Calculated properties

Within GGA-PBE, the (110) surface of CsCl-type LiAg (Pm-3m) (4.4 Å film) (remark: doubtful: it includes the strain energy of another functional's geometry) is found to have a surface energy per unit area of 0.61 J m-2. Within PET-OMat-S (machine-learned potential), CdHg3Te4 (Pm-3m) (remark: doubtful: the cell and its end members may not have kept one structure) is found to have a CdTe–HgTe mixing energy (Fm-3m endmembers as reference) of -0.06 meV/atom. In experiments on CdI2 (P63mc), the smallest direct gap is 3.8 eV (at an unstated temperature, by optical reflectivity, on a single crystal). 6H-cadmium(II) iodide (P-3m1) was studied in HSE06+D3(BJ), where its calculated direct band gap equals 3.281 eV. GaIn2P3(100) surface (I-4m2) (6.1 Å thick) was studied in HSE06@PBE, where its calculated electronic band gap equals 1.01 eV. Within GGA-PBE, the neutral aluminum vacancy (site 2 of 3) in Al3InZn2O8 (Cm) (cell size N_atoms = 28) is found to have a total spin magnetic moment of the cell of 3 μB and a largest atomic spin magnetic moment of 0.385 μB. Neutral arsenic on the gallium site (site 3 of 3) in AlGa5As6 (R3) (cell size N_atoms = 48) was studied in PBE+D3(BJ), where its largest atomic spin magnetic moment equals 0.000 μB. Within r²SCAN, neutral silicon on the germanium site in Si4C3Ge (P-4m2) (pure-element reservoirs, 32-atom supercell) is found to have a formation enthalpy of -0.27 eV. Within AM05, the neutral scandium vacancy in InScO3 (R32) (pure-element reservoirs, 40-atom supercell) (remark: doubtful: it includes the strain energy of another functional's geometry) is found to have a formation enthalpy of 13.35 eV. Within r²SCAN, copper chromium diselenide (CuCrSe2) (R3m) (remark: doubtful: so small a gap may close between the k-points) is found to have a calculated electronic band gap of 0.03 eV. Within MACE-MPA-0 (machine-learned potential), ordered Sn0.5Ge0.5O2(010) surface (Cmmm) (6.6 Å thick) is found to have a surface energy per unit area of 0.90 J m-2. Experiment gives undoped ZrO2 (P21/c) a band gap of 5.5 eV. A neutral zirconium interstitial in monoclinic zirconium dioxide (P21/c) (cell size N_atoms = 24) was studied in GGA-PBEsol, where its calculated max. energy gap near EF equals 2.447 eV and its calculated HOMO-LUMO energy gap ΔEHL equals 0.859 eV. Within GGA-PBE, the (11-20) surface of TaWMo (P3m1) (6.8 Å film) is found to have a near-Fermi-level density of states (DOS, window half-width ≈ 0.2 eV) of 0.998 states/eV per atom. In experiments on bulk MgTe (β, wurtzite, P63mc), the band gap is 3.49 eV (direct). Within HSE, the (11-20) surface of wurtzite MgTe (P63mc) (13.8 Å film) is found to have a calculated electronic band gap of 3.41 eV. Within GGA-PBE, the (010) surface of γ-TeO2 (P212121) (10.2 Å film) is found to have an average nearest-neighbor distance of 1.887 Å, a slab thickness d between the centres of the outermost atoms of 9.491 Å and a minimum atomic pair distance r_min of 1.809 Å. Within LDA, Al2CS(11-20) surface (R3m) (5.1 Å thick) is found to have a vacuum work function of 3.66 eV. Within SevenNet-0 (machine-learned potential), the neutral gallium vacancy in GaInPAs (R3m) (pure-element reservoirs, 28-atom supercell) is found to have a formation enthalpy of 2.24 eV.